Calculated properties

AM05 run on AgBa2In4Zn3 (space group P-4m2), neutral point defect H_{i}, relative to the pure elements, supercell of 30 atoms (remark: doubtful: it includes the strain energy of another functional's geometry) finished: formation energy = -0.17 eV
DFT-PBEsol run on MgIn2SeSTe2 (space group P1) finished: volume = 30.6 Å³ per atom
DFT-PBEsol run on CrMg3N4 (space group Pmn2_1), point defect O_{N} (site 2 of 3), 1 of 16 replaced (remark: doubtful) finished: calculated widest gap near the Fermi level = 1.542 eV
HSE12s+SOC run on Al2AsGaN2 (space group P1), neutral point defect V_{Al} (next to 1 N), 24 atoms per supercell finished: density of states within about 0.4 eV of the Fermi level = 0.116 states/eV per atom
HSE06+D3 run on ZrSn2S6 (space group P-31m), sheet, 2 layers finished: calculated band gap = 1.86 eV
DFT-PBEsol run on Rh2SiTi (space group I4/mmm), neutral point defect V_{Ti}, 32 atoms per supercell finished: density of states within about 0.4 eV of the Fermi level = 0.394 states/eV per atom
DFT-PBEsol run on Cu2HgPbS3Se (space group Cm) finished: volume = 22.5 Å³ per atom
DFT (LDA) run on CGe2Sn (space group P-6m2), neutral point defect V_{Ge} (next to 1 C), 32 atoms per supercell (remark: doubtful: the moment doesn't fit the electron count, so bands are partly filled on this k-mesh) finished: net spin moment of the cell = 0.740 μB, largest spin moment on one atom = 0.203 μB
PBEsol+D3 run on AsGaIn4P4 (space group I-4m2), (100) facet, 8.2 Å thick layer (remark: doubtful: it includes the strain energy of another functional's geometry) finished: surface energy = 0.82 J/m²
r²SCAN+rVV10 run on copper(II) metasilicate (space group Pmma), point defect Ca_{Cu}, 1 of 8 replaced (remark: not the ground state) finished: calculated widest gap near the Fermi level = 1.428 eV, calculated gap between filled and empty levels = 1.391 eV [measured: undoped CuSiO3 (dehydrated dioptase, R-3): band gap 3.52 eV (powder, 300 K, UV-VIS reflectance)]
r²SCAN+D3(BJ) run on AuY2 (space group Pnma), (001) facet, 13.3 Å thick layer finished: work function = 2.84 eV
DFT-r2SCAN run on Ag3CuIn8 (space group P422), neutral Ag vacancy (site 3 of 3), 24-atom cell, from the pure elements finished: formation energy = 0.42 eV
DFT-PBEsol run on GeMn3Ta2 (space group R-3m), point defect Hf_{Ta}, 1 of 8 replaced finished: density of states within about 0.4 eV of the Fermi level = 0.965 states/eV per atom, spin polarisation near the Fermi level = 45.06 %, net spin moment of the cell = 11.03 μB, largest spin moment on one atom = 1.065 μB
DFT-PBEsol run on CuGeRh2 (space group Fm-3m), point defect Fe_{Rh}, 1 of 16 replaced finished: spin polarisation near the Fermi level = -22.92 %, net spin moment of the cell = 2.324 μB, largest spin moment on one atom = 2.078 μB
PET-MAD-S 1.6 (machine-learned potential) run on Al2MgSi2Sr (space group P-3m1) finished: shear modulus (Hill average) = 26.97 GPa, Young's modulus (Hill average) = 68.93 GPa, highest zone-centre vibration of the computed cell = 309.0 cm⁻¹, energy of mixing from SrMgSi4 and SrMgAl4 in the P6/mmm structure = -99.72 meV/atom, Poisson's ratio (Hill average) = 0.278, longitudinal speed of sound in a polycrystal = 5.426 km/s
DFT-HSE06 run on Br2NbS2, sheet finished: electron affinity = 3.65 eV
r²SCAN+D3(BJ) run on elemental selenium (space group P3_121), point defect Be_{Se}, x_Be = 11.1% finished: calculated gap between filled and empty levels = 0.000 eV
r²SCAN+D3(BJ) run on Ta2WMoS8 (space group Imm2), O substituting for S (site 3 of 4), 1 in 16 finished: lattice constant a = 3.222 Å, lattice constant b = 24.67 Å, lattice constant c = 5.582 Å, mean distance from the doped site to its 3 nearest neighbours = 2.053 Å, change in volume per atom = -1.083 %
r²SCAN+SOC run on AlAu4Ga3Sr2 (space group C222) finished: density of states within about 0.4 eV of the Fermi level = 0.415 states/eV per atom
DFT-PBEsol run on CuNiO2 (space group P6_3/mmc) finished: density of states within about 0.4 eV of the Fermi level = 0.504 states/eV per atom, spin polarisation near the Fermi level = 66.91 %, largest spin moment on one atom = 0.744 μB
PBEsol+DMFT run on alpha-silver gallate, point defect Cr_{Ga}, x_Cr = 25% finished: largest lasting moment of a d shell in the paramagnet = 2.941 μB, largest instantaneous moment of a d shell = 3.076 μB
vdW-DF-C09 run on Ba2Nb2O7 (space group P21), Sc substituting for Ba (12-fold site), 1 in 8 (remark: doubtful) finished: net spin moment of the cell = 0.319 μB, largest spin moment on one atom = 0.066 μB
DFT (LDA) run on AuCNb2 (space group R-3m), point defect Cd_{Au}, 1 of 7 replaced (remark: doubtful: it includes the strain energy of another functional's geometry) finished: substitution energy = 0.21 eV
HSE06+D3 run on InAt3 (space group C2/m) finished: mean spacing of the layers = 7.234 Å